Computed values

Q: What does PBEsol give for a neutral vacant oxygen site (site 2 of 2) in lithium manganese orthosilicate [Fmm2, no. 42] (32-atom cell)?
A: The computed max. energy gap near EF is 1.402 eV and the computed gap between the highest occupied and lowest unoccupied levels is 1.402 eV.

Task: estimate the HSE06@PBE result for Cd2SSe [P3m1, no. 156].
Answer: computed max. energy gap near EF 1.550 eV and computed gap between the highest occupied and lowest unoccupied levels 1.550 eV

Q: What does mBJ give for Zn substituting for Cu in Cu2O [Pn-3m] (1 in 16)?
A: The computed max. energy gap near EF is 0.509 eV and the computed gap between the highest occupied and lowest unoccupied levels is 0.000 eV.
As measured, undoped Cu2O (Pn-3m) has a band gap of 2.1 eV (direct).

Task: estimate the PBE result for a neutral vacant silicon site (site 2 of 2) in Sn3GeSi2N8 [Pm, no. 6] (28-atom cell) (remark: doubtful).
Answer: computed max. energy gap near EF 0.244 eV

Task: estimate the revPBE result for neutral interstitial hydrogen in aluminum oxide [R-3, no. 148] (40-atom cell).
Answer: computed max. energy gap near EF 6.001 eV and computed gap between the highest occupied and lowest unoccupied levels 0.000 eV
Experiment gives undoped Al2O3 (α (sapphire), R-3c) a band gap of 8.8 eV.

Q: What does PBE+D3(BJ) give for Cl substituting for S in BiSbSTe2 [R3m] (1 in 7)?
A: The computed max. energy gap near EF is 0.240 eV and the computed gap between the highest occupied and lowest unoccupied levels is 0.000 eV.

Task: estimate the r²SCAN+rVV10 result for a neutral vacant nitrogen site (site 1 of 4) in Sc2InAlN4 [Pmm2, no. 25] (32-atom cell).
Answer: computed max. energy gap near EF 1.176 eV and computed gap between the highest occupied and lowest unoccupied levels 0.000 eV

Q: What does r²SCAN+rVV10 give for manganese-site gallium in Ba2MnO3 [C2/c, no. 15] (1 in 4) (remark: not the ground state; doubtful)?
A: The computed max. energy gap near EF is 0.398 eV.

Task: estimate the r2SCAN result for a neutral Si-on-Ge antisite (site 3 of 3) in Ge3Si5 [R3m] (32-atom cell).
Answer: computed max. energy gap near EF 0.780 eV and computed gap between the highest occupied and lowest unoccupied levels 0.780 eV

Q: What does PBE0 give for In2Ga2Se3Te [P3m1, no. 156]?
A: The computed max. energy gap near EF is 1.510 eV and the computed gap between the highest occupied and lowest unoccupied levels is 1.510 eV.

Q: What does PBE give for Cl substituting for Te (next to 2 Hg and 2 Zn) in MgHgZnTe3 [Imm2] (6.67% Cl)?
A: The computed max. energy gap near EF is 0.848 eV and the computed gap between the highest occupied and lowest unoccupied levels is 0.000 eV.

Task: estimate the BLYP result for Na2ZnGeO4 [C2/m, no. 12].
Answer: computed max. energy gap near EF 1.764 eV and computed gap between the highest occupied and lowest unoccupied levels 1.764 eV

Task: estimate the PBE result for In3Al2P2As3 [Cm, no. 8].
Answer: computed max. energy gap near EF 0.276 eV and computed gap between the highest occupied and lowest unoccupied levels 0.276 eV

Q: What does TPSS give for carbon-site nitrogen in 2H-silicon carbide [P63mc, no. 186] (12.5% N)?
A: The computed max. energy gap near EF is 2.382 eV and the computed gap between the highest occupied and lowest unoccupied levels is 0.000 eV.
In experiments on undoped SiC (2H, P63mc), the band gap is 3.3 eV (indirect).

Task: estimate the HSE06 result for InAl5N6 [P3m1, no. 156].
Answer: computed max. energy gap near EF 2.641 eV and computed gap between the highest occupied and lowest unoccupied levels 2.641 eV

Task: estimate the r²SCAN0 result for W3MoSe4Te4 [Pmm2, no. 25].
Answer: computed max. energy gap near EF 1.917 eV and computed gap between the highest occupied and lowest unoccupied levels 1.917 eV

Q: What does PBEsol give for a neutral vacant chlorine site in LiAgCl2 [R-3m, no. 166] (28-atom cell)?
A: The computed max. energy gap near EF is 2.041 eV and the computed gap between the highest occupied and lowest unoccupied levels is 0.000 eV.

Q: What does PBEsol give for scandium-site hafnium in YSc2InN4 [I4/mmm, no. 139] (1 in 8)?
A: The computed max. energy gap near EF is 0.554 eV and the computed gap between the highest occupied and lowest unoccupied levels is 0.000 eV.

Task: estimate the HSE06 result for a neutral vacant tellurium site in a sheet of molybdenum ditelluride (36-atom cell).
Answer: computed max. energy gap near EF 1.351 eV and computed gap between the highest occupied and lowest unoccupied levels 1.351 eV

Q: What does PBE give for Sc2GaAlO6 [R3]?
A: The computed max. energy gap near EF is 4.826 eV and the computed gap between the highest occupied and lowest unoccupied levels is 4.826 eV.

Q: What does PBE+D3 give for elpasolite (dipotassium sodium hexafluoroaluminate)?
A: The computed max. energy gap near EF is 7.323 eV and the computed gap between the highest occupied and lowest unoccupied levels is 7.323 eV.

Task: estimate the PBE result for a two-dimensional (2D) nanosheet of GeBiSbTe4.
Answer: computed max. energy gap near EF 0.447 eV and computed gap between the highest occupied and lowest unoccupied levels 0.447 eV

Task: estimate the HSEsol result for SnPtS4 [P3m1, no. 156].
Answer: computed max. energy gap near EF 1.356 eV and computed gap between the highest occupied and lowest unoccupied levels 1.356 eV

Task: estimate the LDA result for a neutral vacant yttrium site (site 2 of 3) in Y3Sc4InN8 [Pmmm, no. 47] (32-atom cell) (remark: doubtful: the moment doesn't fit the electron count, so bands are partly filled on this k-mesh).
Answer: computed max. energy gap near EF 0.667 eV and computed gap between the highest occupied and lowest unoccupied levels 0.000 eV

Task: estimate the PBE result for a neutral vacant fluorine site (site 3 of 3) in Mg3ZnF8 [Cmmm, no. 65] (24-atom cell).
Answer: computed max. energy gap near EF 4.277 eV and computed gap between the highest occupied and lowest unoccupied levels 0.000 eV

Task: estimate the PBE+D3(BJ) result for gallium-site germanium (site 1 of 4) in Ga4Se3S [P3m1, no. 156] (1 in 16) (remark: doubtful).
Answer: computed max. energy gap near EF 0.297 eV

Task: estimate the PBEsol result for B2Al3P4As [R3m, no. 160].
Answer: computed max. energy gap near EF 0.249 eV and computed gap between the highest occupied and lowest unoccupied levels 0.249 eV

Task: estimate the HSE06@PBE result for Cl substituting for F in KBe2BO3F2 [R32] (1 in 8).
Answer: computed max. energy gap near EF 7.343 eV and computed gap between the highest occupied and lowest unoccupied levels 7.343 eV
As measured, undoped KBe2BO3F2 (R32) has an optical gap of 8.43 eV (UV absorption edge).

Task: estimate the HSE06 result for Sb substituting for Se in a sheet of GeSe (1 in 18).
Answer: computed max. energy gap near EF 1.038 eV, computed gap between the highest occupied and lowest unoccupied levels 0.000 eV, total magnetization of the cell 1 μ_B and max. atomic spin moment ms 0.094 μ_B

Q: What does HSEsol give for Bi2Sb4Te9 [P-1]?
A: The computed max. energy gap near EF is 0.298 eV and the computed gap between the highest occupied and lowest unoccupied levels is 0.298 eV.

Q: What does PBEsol give for Hf2GeSiO8 [I-4m2]?
A: The computed max. energy gap near EF is 4.801 eV and the computed gap between the highest occupied and lowest unoccupied levels is 4.801 eV.

Q: What does r²SCAN+rVV10 give for Zr3PtS8 [R-3m]?
A: The computed max. energy gap near EF is 0.645 eV and the computed gap between the highest occupied and lowest unoccupied levels is 0.645 eV.